First-principles data

Formula  Space group  System  Method  Remark  Result  measured
K4TeSe  P4/mmm  -  PBEsol+D3(BJ)-ATM  doubtful  hole mass (harmonic mean over directions) 2.313 m_e  -
K2AuBi intermetallic  Cmcm  -  r2SCAN+D3(BJ)  -  mean electronic relative permittivity 8.099; long-wavelength refractive index (mean over directions) 2.846  -
Hf2SnVO8  Cmm2  -  HSE  -  mean electron mass 3.60 m_e  -
TiSi3C4  R3m  -  SCAN+rVV10  -  mean electron mass 0.87 m_e  -
calcium yttrium sulfide (Ca2YS3)  P-3m1  +3% uniaxial strain along [0001]  DFT-LDA  -  volume 21.1 Å³/atom  -
chalcopyrite zinc germanium arsenide  -  -3% uniaxial strain along [100]  DD-r2SCANH  -  computed band gap 0.87 eV  unstrained ZnGeAs2 (I-42d): band gap = 1.16 eV (thermal gap, extrapolated to 0 K, conductivity)
Ag2Li2SeTe  P-6m2  -  HSE  doubtful: it includes the strain energy of another functional's geometry  energy of formation -0.60 eV/atom  -
In4AsPSb2  I-4  -  vdW-DF2  -  highest zone-centre vibration of the computed cell 250.4 cm⁻¹  -
Zr2MoSi6  C222  -  GGA-PBEsol  -  bulk modulus 162 GPa  -
Th2NAsO  P3m1  +1.5% biaxial strain in the (0001) plane  HSE  -  computed smallest direct gap 1.864 eV  -
hafnium palladium oxide (HfPd2O6)  P-31m  -  MACE-MPA-0 (machine-learned potential)  -  bulk modulus 198 GPa  -
Mo5W3 intermetallic  P4/mmm  on the lattice of Ta5W3  r²SCAN  -  density of states within about 0.2 eV of the Fermi level 0.496 states/eV per atom  -
SrAl  I4/mmm  -  PET-OMAD-S (machine-learned potential)  -  volume 29.2 Å³/atom  -
BN (boron nitride)  Fmm2  -  HSE  -  computed band gap 4.69 eV  BN (hexagonal, P63/mmc): band gap = 6.4 eV (approximate)
AuAgY2Sr2Se6  Amm2  -  HSE  -  computed band gap 2.14 eV  -
LaCo2As2  Fmmm  -  r²SCAN  -  net moment 0.40 μB/atom  LaCo2As2 (I4/mmm): saturation moment per atom = 0.2 μB (single crystal, 2 K, magnetization against field)